NaB3Se5 (space group Pna21) / r2SCAN / formation energy per atom -0.38 eV per atom
Al$_2$Ti$_3$Si$_2$O$_{13}$ (space group P312, trigonal) / r2SCAN / volume 10.9 Å3/atom
TaNi$_2$Te$_2$ (space group Pnma, orthorhombic) / r2SCAN / formation energy per atom -0.39 eV per atom
TiSnO$_4$ (space group Pmma, orthorhombic) / r2SCAN+U / volume 12.6 Å3/atom
ZnGaGeN$_3$ (space group P2$_1$, monoclinic) / HSE06 / theoretical bandgap energy 3.16 eV [measured: ZnGaGeN3 (alloy, P63mc): band gap 3.03 eV (diffuse reflectance)]
wurtzite-stannite Cu2CdGeS4 (space group Pmn21) / DD-r2SCANH with spin-orbit coupling / theoretical bandgap energy 1.68 eV [measured: band gap 2.04 eV (powder, external quantum efficiency edge)]
FeGeS (space group Pmn2$_1$, orthorhombic) / r2SCAN / rigidity modulus 119 GPa / Young's modulus E 278 GPa
HfGeTe4 (space group Cmc21) / rev-vdW-DF2 / formation energy per atom -0.45 eV per atom
molybdenum oxytetrafluoride (space group P4/n, tetragonal) / r2SCAN / rigidity modulus 9 GPa / Young's modulus E 21 GPa
KYSnS$_4$ (space group P$\bar{1}$, triclinic), start: r²SCAN / G0W0@r2SCAN / minimum over k of E$_c$(k) − E$_v$(k) in r2SCAN-based G0W0 3.38 eV / difference between the direct and fundamental band gaps (G0W0 from r2SCAN) 0.18 eV
GeNbSe (001) (space group P4/nmm, tetragonal) / r2SCAN / γ$_{surf}$ 0.06 J/m²
HfGeCl$_6$ (space group R$\bar{3}$, rhombohedral) / r2SCAN+rVV10 / density 3.88 g/cm^3 / E$_{hull}$ (compound itself excluded from the hull) 33 meV atom⁻¹ / cohesive energy E$_c$ 4.00 eV per atom
BaIn$_4$Se$_7$ (space group Pmn2$_1$, orthorhombic) / r2SCAN / formation energy per atom -0.99 eV per atom
Mo$_4$TcSiB$_2$ (space group I4/mcm, tetragonal) / LDA / bulk modulus B 308 GPa
In$_6$Ga (space group P2$_1$/c, monoclinic) / r2SCAN / average interband ε$_2$ from 800 to 2500 nm 101.5 / average 700–1350 nm optical absorption per particle volume for a small spherical nanoparticle in water 1.3 μm² per μm³ / average 400–700 nm optical absorption per particle volume for a small spherical nanoparticle in water 5.1 μm² per μm³
chalcopyrite BeSnAs2 (space group I-42d), (110) surface / r2SCAN / IP 5.15 eV
Pb$_2$MoO$_4$ (space group P2$_1$/c, monoclinic) / r2SCAN+U / bulk modulus B 51 GPa
Sr$_2$GaNbO$_6$ (210) (space group Fm$\bar{3}$m, cubic) / r2SCAN / γ$_{surf}$ 1.40 J/m²
PbLuBi$_3$Si$_3$O$_{13}$ (space group P6$_3$, hexagonal), temperature: 300 / r2SCAN / lattice thermal conductivity along the most conductive direction at 300 K (BTE, r2SCAN) 1.45 W/m-K / directionally averaged lattice thermal conductivity κ$_l$ at 300 K for a monoisotopic composition (Peierls–Boltzmann equation, r2SCAN) 1.38 W/m-K / four-phonon contribution to the total scattering rate of heat-carrying phonons at 300 K (BTE, r2SCAN) 10.1 % / phonon mean-free-path at a normalised accumulated thermal conductivity of 0.5 at 300 K (Peierls–Boltzmann equation, r²SCAN) 29.2 nm / lattice contribution to the thermal conductivity along a at 300 K (Boltzmann transport, r2SCAN functional) 1.34 W/m-K / lattice thermal cond. κ$_{latt}$ ∥ b (T = 300 K, r2SCAN, Boltzmann eq.) 1.34 W/m-K
KCuO2 (space group Cmcm), temperature: 300 / Boltzmann equation in the hybrid HSE06 / average lattice thermal conductivity at 300 K from the Boltzmann transport equation (HSE06) 6.54 W/m-K / lattice contribution to the thermal conductivity at 300 K, minimized over direction (Boltzmann equation, HSE06 hybrid functional) 1.81 W/m-K / ratio of largest to smallest principal lattice thermal conductivity at 300 K from the phonon Boltzmann equation at the HSE06 level 8.25 / HSE06 mean relative line width of the phonon modes at 300 K from the Peierls-Boltzmann equation 2.67 % / wave-like tunneling fraction of κ$_L$ at 300 K from the Boltzmann transport equation with HSE06 4.74 %
iron oxyfluoride (space group Pnma, orthorhombic) / r2SCAN+U / largest local moment 3.85 μB / magnetization 0.00 T / energetic preference for ferromagnetism over the lowest-lying alternative ordering -114.7 meV per magnetic atom [measured: FeOF (P42/mnm): ordered moment 4.8 μB (for Fe, 4.2 K)]
Cu11CoIn4S16 (space group P-4m2), compare: mixture / RPBE / RPBE equilibrium volume 20.40 Å3/atom / E$_{form}$ (GGA-RPBE) -0.308 eV per atom / maximum local magnetic moment (RPBE) 1.96 μB
Ta2W3Si10 (space group I4/mmm) / Meep, on r2SCAN / wire grid polarizer contrast ratio at 365 nm 64.2 dB / WGP transmittance at 365 nm 57 %
W$_2$Re$_4$CN (space group P$\bar{6}$m2, hexagonal) / PBEsol / bulk modulus B 397 GPa
Ti$_2$Nb$_2$C$_3$N (space group R$\bar{3}$m, rhombohedral), spin-orbit: if heavy / linear response in r2SCAN / electron-phonon coupling constant 0.69
Sc$_2$V$_{11}$Ni$_3$ (space group P4/mmm, tetragonal) / PBEsol / theoretical bandgap energy 0.00 eV
CaHf$_2$Sn$_4$ (space group I4/mmm, tetragonal) / r2SCAN / formation energy per atom -0.30 eV per atom
C$_{19}$H$_{52}$Br (space group Pmm2, orthorhombic) / r2SCAN / photon-energy span of the optically clear window above the lowest-lying plasmon mode 7.58 eV / hyperbolic bandwidth 2.07 eV / chroma 48 / CIE 1976 lightness (L*) 55 / a* (redness/greenness) -3 / CIE 1976 colour parameter b* 48
stannite-type copper zinc silicon sulfide / HSE06 / formation energy per atom -0.70 eV per atom
K$_6$LiCoTa$_4$O$_{12}$F$_6$ (space group P$\bar{3}$m1, trigonal) / r2SCAN+rVV10 / formation energy per atom -2.93 eV per atom
calcite-type titanium borate / r2SCAN / density 3.77 g/cm^3 / E$_{hull}$ (compound itself excluded from the hull) 26 meV atom⁻¹ / cohesive energy E$_c$ 6.74 eV per atom
Mg$_2$GaAlO$_5$ (411) (space group Ima2, orthorhombic) / r2SCAN / γ$_{surf}$ 1.61 J/m²